Computed values

Al1 Nb1 Ru2 (P4/mmm, #123), uniaxial [100] strain of +2.4% by MACE-MPA-0 (machine-learned potential) → energy relative to the unstrained structure 7.982 meV/atom, σ$_{uniaxial}$ (tensile > 0) 6.891 GPa
MgZnO2 (R3m), -4.5% biaxial strain in the (0001) plane, other dimensions held by PBE → lowest zone-center optical phonon frequency (negative if imaginary) 96.88 1/cm, orientationally averaged electronic relative permittivity ε$_{r}$,∞ 3.687, orientationally averaged refractive index in the long-wavelength limit 1.920
Hg2 S1 Se1 (P3m1, #156) by LDA (remark: doubtful) → G$_{VRH}$ 8.84 GPa, VRH Young's modulus 25.35 GPa, stiffness matrix element C11 75.87 GPa, stiffness matrix element C33 88.82 GPa, stiffness matrix element C44 9.17 GPa, VRH Poisson's ratio 0.434
Al1 In1 N4 Sc2 (P3m1, #156) by PBEsol → electron band mass 0.25 mₑ
hexagonal diamond Si (P6$_{3}$/mmc, #194), (0001) plane strained biaxially by -2.25% by revPBE → energy relative to the unstrained structure 14.79 meV/atom, average in-plane stress (tensile positive) -5.222 GPa
Li2TaNbO6 (Amm2) by MACE-MPA-0 (machine-learned potential) → V/N 15 A^3/atom
C4 Ca2 Fe1 Rh4 (Fmmm, #69) by PBE → largest on-site spin moment 0.670 Bohr magnetons
As1 Ta1 (I4$_{1}$md, #109), (110) plane strained biaxially by -1.5% by PBEsol → cell parameter a 3.418 Å, lattice constant c 11.43 Å, density ρ 12.73 g/cm³, average nearest-neighbor distance 2.565 Å, min. As–1NN distance 2.565 Å, maximum first-shell As–neighbour separation r$_{max}$ 2.614 Å [expt.: unstrained As1 Ta1 (I41md): a = 3.436, c = 11.644 Å]